First-principles data

When GaPSSe₃ (space group #1) is calculated with PET-OMAD-S (machine-learned potential), the mean atomic volume is 24.4 A^3/atom.
When CdCs₂Se₂ (space group #72) is calculated with LC-ωPBE+SOC, the highest Gamma-point phonon wavenumber of the calculated cell is 199.9 cm⁻¹.
We ran rVV10 on Zr₃SSeTe₄ (space group #156) ((0001) in-plane biaxial strain of +2%, no out-of-plane cell relaxation) (remark: without LO-TO splitting) and found that its highest-frequency Γ mode without LO–TO splitting is 256 cm⁻¹.
We ran HSE06 on CuScO₂ (space group #12) and found that its mean atomic volume is 12.8 A^3/atom. In experiments on CuScO2 (P63/mmc), the volume is 12.79 Å³/atom (300 K, diffraction).
When Ti3RuCN3 (space group R3m) is calculated with PET-MAD-S 1.6 (machine-learned potential) (remark: without LO-TO splitting), the highest-frequency Γ mode without LO–TO splitting is 647 cm⁻¹.
When BiMgKCl₆ (space group #149) is calculated with PBEsol+D3, the electron effective mass is 1.15 m_e.
We ran PBEsol on Zn₆NbHf (space group #123) (remark: without LO-TO splitting) and found that its highest-frequency Γ mode without LO–TO splitting is 232 cm⁻¹.
When SnZnCu₂Se₄ (space group #121) (-1% biaxial strain parallel to (110)) is calculated with r2SCAN+D3(BJ), the strain energy E_s is 1.675 meV/atom and the half-trace of the in-plane stress tensor (compression negative) is -1.194 GPa.
We ran HSEsol on FeCrV₄ (space group #123) and found that its electronic DOS in a window of about ±0.2 eV centered on the Fermi energy is 0.413 states/eV per atom.
When ZrGa2Al (space group I-4m2) is calculated with r2SCAN, the phonon-induced electrical resistivity parallel to the basal plane at 300 K is 12.38 μΩ·cm, the c-axis resistivity due to electron-phonon scattering at 300 K is 13.96 μΩ·cm, the λ is 0.284 and the conduction-electron mean free path at 300 K is 12.74 nm.
We ran HSE06 on Ag6In (space group C2/m) and found that its mean atomic volume is 18.3 A^3/atom.
We ran HSEsol on SeS (space group P1) (+1.5% biaxial strain in the (010) plane) and found that its calculated band-gap energy is 2.52 eV.
When Rh2Cd3AuZn6 (space group I4mm) is calculated with PBEsol, the electronic DOS in a window of about ±0.4 eV centered on the Fermi energy is 0.310 states/eV per atom and the highest Gamma-point phonon wavenumber of the calculated cell is 232.8 cm⁻¹.
We ran rVV10 on CuIn2Cl4 (space group C2/m) and found that its calculated band-gap energy is 0.00 eV.
When LaCaNaCl₆ (space group #143) is calculated with vdW-DF, the mean atomic volume is 24.9 A^3/atom.
We ran OFR2 on scheelite WCaO₄ (-1.5% [001] uniaxial strain) and found that its strain energy E_s is 1.241 meV/atom and its axial stress under uniaxial loading (tensile positive) is -1.758 GPa.